Cu2SrZr (space group P4/mmm) by DFT (LDA) → computed bandgap 0.0 eV
Ge3P4SiTl4 (space group Cm) by r2SCAN+SOC → formation energy per atom 0.1 eV per atom
Fe2Y3Zn (space group P4/mmm) by DFT-PBEsol (remark: doubtful: it relaxed to a cell whose proportions differ from the given one's by over 8%) → density of electronic states g(E) within roughly 0.2 eV on either side of the Fermi level 1.477 states/eV per atom, spin polarization near EF -59.58 %, polycrystalline shear modulus in the Voigt-Reuss-Hill approximation 28.51 GPa, E_VRH 74.97 GPa, elastic stiffness coefficient c11 103.4 GPa, elastic stiffness coefficient c12 46.71 GPa
ZnTlAlSe2STe (space group P1) by r2SCAN+rVV10 → mean atomic volume 26 Å³/atom
AuCMnSc2 (space group P4/mmm) by MACE-MPA-0 (machine-learned potential) (remark: not the ground state) → polycrystalline shear modulus in the Voigt-Reuss-Hill approximation 48.36 GPa, E_VRH 122.9 GPa, elastic stiffness coefficient c11 168.9 GPa, elastic stiffness coefficient c12 38.48 GPa, elastic stiffness coefficient c13 54.36 GPa, elastic stiffness coefficient c33 172.0 GPa
CSnYZr (space group P6_3mc) by SOGGA → formation energy per atom -0.8 eV per atom
CdHgTe4Zn2 (space group Cm) by DFT-r2SCAN → electron band mass 0.08 mₑ
Cd4PdSr (space group P-6m2) by optB86b-vdW → formation energy per atom -0.3 eV per atom
AlTe (aluminium monotelluride) (space group Fm-3m), -0.75% [001] uniaxial strain by DFT-HSE06 → computed bandgap 0.0 eV
LaGeAl3 (space group I4mm) by DFT-HSE06 → K0 76 GPa
CdSi (space group Pnma), on the lattice of MgSi by DFT-PBEsol → density of electronic states g(E) within roughly 0.4 eV on either side of the Fermi level 0.259 states/eV per atom
Be4IrGa (space group F-43m) by DFT-r2SCAN → lowest q = 0 optical phonon frequency ν_opt (minus sign if imaginary) 182.4 1/cm, Tr(κL)/3 at room temperature 22.43 W m⁻¹ K⁻¹, mean phonon thermal conductivity κph at room temperature, excluding phonon-isotope scattering 22.67 W m⁻¹ K⁻¹
defect chalcopyrite cadmium gallium sulfide (space group I-4) by DFT (LDA) → directionally averaged hole effective mass (harmonic mean) 0.414 mₑ [experimental value: hole mass = 0.59 m_e (single crystal, 10 K, analysis of measured exciton spectra)]
LiSrAs (space group P63/mmc) by PET-OMat-S (machine-learned potential) (remark: without LO-TO splitting) → highest Γ-point phonon frequency 376 1/cm
Ga2S2Te (space group R3m), lattice fixed to that of Sb2S2Te by r2SCAN+rVV10 → density of electronic states g(E) within roughly 0.2 eV on either side of the Fermi level 0.213 states/eV per atom
ZrTi3S8 (space group R-3m), at 3 GPa by DFT-HSE06 → computed bandgap 0.2 eV
GeC (germanium carbide) (space group P4_2/mnm) by DFT-r2SCAN → energy difference ΔE with respect to the R3m phase 102.7 meV atom⁻¹
NbV4 (space group R-3m), at 12 gigapascals by DFT-HSE06 → mean atomic volume 13 Å³/atom
HgCd3S2Te2 (space group P3m1), on the lattice of HgZn3S2Te2 by DFT-PBEsol → lowest q = 0 optical phonon frequency ν_opt (minus sign if imaginary) -32.70 1/cm
C4TaTi2V (space group R-3m) by SG4 → mean atomic volume 10 Å³/atom
AgTi5 (space group Cmmm) by r2SCAN+rVV10 → computed bandgap 0.0 eV
antiperovskite InLa3O by DFT (LDA) → density of electronic states g(E) within roughly 0.2 eV on either side of the Fermi level 0.613 states/eV per atom, polycrystalline shear modulus in the Voigt-Reuss-Hill approximation 41.44 GPa, E_VRH 105.8 GPa, elastic stiffness coefficient c11 146.2 GPa, elastic stiffness coefficient c12 45.40 GPa, elastic stiffness coefficient c44 36.35 GPa
AlCu2Ru (space group Pmmm) by LDA (VWN) → density of electronic states g(E) within roughly 0.2 eV on either side of the Fermi level 0.350 states/eV per atom, Fermi velocity averaged over the Fermi surface 5.044 10⁵ m/s
BCRb (space group P6_3/mmc) by PET-OMAD-S (machine-learned potential) → polycrystalline shear modulus in the Voigt-Reuss-Hill approximation 110.7 GPa, E_VRH 256.7 GPa, elastic stiffness coefficient c11 395.3 GPa, elastic stiffness coefficient c12 70.82 GPa, elastic stiffness coefficient c13 -1.68 GPa, elastic stiffness coefficient c33 251.8 GPa
ordered HgS0.125Se0.875 (space group P3m1) by PET-OMAD-S (machine-learned potential) → mean atomic volume 28 Å³/atom
As2BaMg2 (space group I4/mmm) by PET-OMAD-S (machine-learned potential) (remark: without LO-TO splitting) → highest Γ-point phonon frequency 298 1/cm
Se3Ti2 (space group R-3c) by HISS → lowest q = 0 optical phonon frequency ν_opt (minus sign if imaginary) 96.13 1/cm
P4TaVW2 (space group C2) by DFT-PBEsol → formation energy per atom -0.8 eV per atom
LiIBr2 (space group P63/mmc) by rev-vdW-DF2 → computed lowest direct bandgap 0.423 eV
1T-niobium(IV) selenide by DFT (LDA) → density of electronic states g(E) within roughly 0.2 eV on either side of the Fermi level 0.523 states/eV per atom, Fermi velocity averaged over the Fermi surface 5.378 10⁵ m/s
CuMgNbNi (space group F-43m) by LAK → mean atomic volume 15 Å³/atom
As2Ga7P3Sb2 (space group R3m) by PET-OMat-S (machine-learned potential) → K0 58 GPa